Simulation summary

## WOCl₃ (P-42₁m, no. 113)
r2SCAN+U+rVV10 results
bulk modulus: 20 GPa

## Na₂SO₄-II
r2SCAN results
bulk modulus: 47 GPa
experimental value: Na2SO4 (thenardite, Fddd): bulk modulus = 43.4 GPa (single crystal, 298 K, adiabatic)

## HgFeVO₄ (F-43m, no. 216)
r2SCAN+U results
bulk modulus: 94 GPa

## TbMnAsTe (Pmmn, no. 59)
r2SCAN+rVV10 results
bulk modulus: 65 GPa

## Li₂VSiO₅ (P4/nmm, no. 129)
r2SCAN+U results
bulk modulus: 114 GPa
experimental value: bulk modulus = 99 GPa (single crystal, 295 K, high-pressure single-crystal XRD to 8.5 GPa)

## Sc2GeSe4 (Fd-3m)
r2SCAN+rVV10 results
bulk modulus: 57 GPa

## Fe₂Co₁₂P₇ (P-6, no. 174)
r2SCAN results
bulk modulus: 219 GPa

## NaBO₂ (I-42d, no. 122)
r2SCAN results
bulk modulus: 161 GPa

## U2CoIr3 (P63/mmc)
r2SCAN results
bulk modulus: 193 GPa

## FeO (Pm-3m, no. 221)
r2SCAN+U results
bulk modulus: 168 GPa
experimental value: FeO (wüstite, Fm-3m): bulk modulus = 153 GPa (298 K, isothermal, K' fixed at 4)

## Fe₈P (P6₃/mmc, no. 194)
r2SCAN results
bulk modulus: 163 GPa

## FeRu₂B (P-6m2, no. 187)
r2SCAN results
bulk modulus: 250 GPa